First-principles data

[optPBE-vdW] Se2O (#5) (remark: doubtful: it relaxed to a cell whose proportions differ from the given one's by over 8%; without LO-TO splitting): highest zone-center phonon frequency = 443 cm-1
[PBEsol] La2CoNiO6 (#148), sheared by +2.4% between the [11-20] and [1-100] axes (remark: doubtful; without LO-TO splitting): highest zone-center phonon frequency = 573 cm-1
[SevenNet-l3i5 (machine-learned potential)] Ba3GaO4F (#140) (remark: without LO-TO splitting): highest zone-center phonon frequency = 602 cm-1
[PBEsol] 8H-SiC (P63mc), +3% uniaxial strain along [1-100] (remark: without LO-TO splitting): highest zone-center phonon frequency = 932 cm-1; vs measured: unstrained SiC (3-layer polytype, F-43m): highest zone-centre phonon 795 cm⁻¹ (Raman)